Calculated properties

1. MnHfF₆ (space group Fm3̄m, cubic): the RPA on formation and cohesion (on r2SCAN's orbitals) cohesive energy by the RPA 5.19 eV per atom
2. niobium phosphide (NbP) (space group I4₁md, tetragonal): the RPA on formation and cohesion (on r2SCAN's orbitals) cohesive energy by the RPA 6.23 eV per atom, formation energy by the RPA -1.08 eV per atom
3. indium antimonide-IV (space group Cmcm, orthorhombic): the RPA on formation and cohesion (on r2SCAN's orbitals) cohesive energy by the RPA 2.64 eV per atom, formation energy by the RPA -0.04 eV per atom; vs lab value: InSb (F-43m): cohesive energy 128 kcal/mol, or 2.78 eV per atom (four-coordinate structure), formation enthalpy -30.5 kJ/mol
4. Sr2MgP2 (space group Cmc21): the RPA on formation and cohesion (on r2SCAN's orbitals) cohesive energy by the RPA 3.45 eV per atom, formation energy by the RPA -1.22 eV per atom
5. AuBe₁₂ (space group I4/mmm, tetragonal): the RPA on formation and cohesion (on r2SCAN's orbitals) cohesive energy by the RPA 3.11 eV per atom, formation energy by the RPA 0.09 eV per atom
6. B2 PdIn: the RPA on formation and cohesion (on r2SCAN's orbitals) cohesive energy by the RPA 3.61 eV per atom
7. AlSiSe₃ (space group P3̄1m, trigonal): the RPA on formation and cohesion (on r2SCAN's orbitals) cohesive energy by the RPA 3.73 eV per atom, formation energy by the RPA -0.77 eV per atom
8. Zr4PtSi4 (space group C2/m): the RPA on formation and cohesion (on r2SCAN's orbitals) cohesive energy by the RPA 6.22 eV per atom
9. zirconium monotelluride (ZrTe) (space group I4₁md, tetragonal): the RPA on formation and cohesion (on r2SCAN's orbitals) cohesive energy by the RPA 5.13 eV per atom
10. cubic indium arsenide (space group F4̄3m, cubic): the RPA on formation and cohesion (on r2SCAN's orbitals) cohesive energy by the RPA 2.95 eV per atom; vs lab value: cohesive energy 2.82 eV per atom (enthalpy of atomisation)
11. Sr₂ScO₃ (space group P4/nmm, tetragonal): the RPA on formation and cohesion (on r2SCAN's orbitals) cohesive energy by the RPA 5.52 eV per atom, formation energy by the RPA -3.13 eV per atom
12. Y₂PtAs₂ (space group Ibam, orthorhombic): the RPA on formation and cohesion (on r2SCAN's orbitals) cohesive energy by the RPA 5.28 eV per atom
13. SiB2CS2 (space group P3m1): the RPA on formation and cohesion (on r2SCAN's orbitals) cohesive energy by the RPA 5.16 eV per atom, formation energy by the RPA -0.46 eV per atom
14. SrP (space group P6̄2m, hexagonal): the RPA on formation and cohesion (on r2SCAN's orbitals) cohesive energy by the RPA 3.65 eV per atom, formation energy by the RPA -1.21 eV per atom
15. iron diselenide (FeSe₂) (space group P4̄2₁m, tetragonal): the RPA on formation and cohesion (on r2SCAN's orbitals) cohesive energy by the RPA 3.15 eV per atom, formation energy by the RPA -0.17 eV per atom; vs lab value: FeSe2 (Pnnm): formation enthalpy -109 kJ/mol (give or take 0.052, at 298 K)
16. YMgCu4 (space group P63mc): the RPA on formation and cohesion (on r2SCAN's orbitals) cohesive energy by the RPA 3.35 eV per atom, formation energy by the RPA -0.24 eV per atom
17. MgScHfTiO₆ (space group R3, rhombohedral): the RPA on formation and cohesion (on r2SCAN's orbitals) cohesive energy by the RPA 6.52 eV per atom
18. Ca₂SnS₄ (space group Cmmm, orthorhombic): the RPA on formation and cohesion (on r2SCAN's orbitals) cohesive energy by the RPA 4.08 eV per atom
19. YCoSi2 (space group Cmcm): the RPA on formation and cohesion (on r2SCAN's orbitals) cohesive energy by the RPA 5.09 eV per atom
20. TiCr₂ (space group Fd3̄m, cubic): the RPA on formation and cohesion (on r2SCAN's orbitals) cohesive energy by the RPA 4.05 eV per atom
21. Sc₂NiZn₁₆ (space group R3m, rhombohedral): the RPA on formation and cohesion (on r2SCAN's orbitals) cohesive energy by the RPA 1.73 eV per atom, formation energy by the RPA -0.16 eV per atom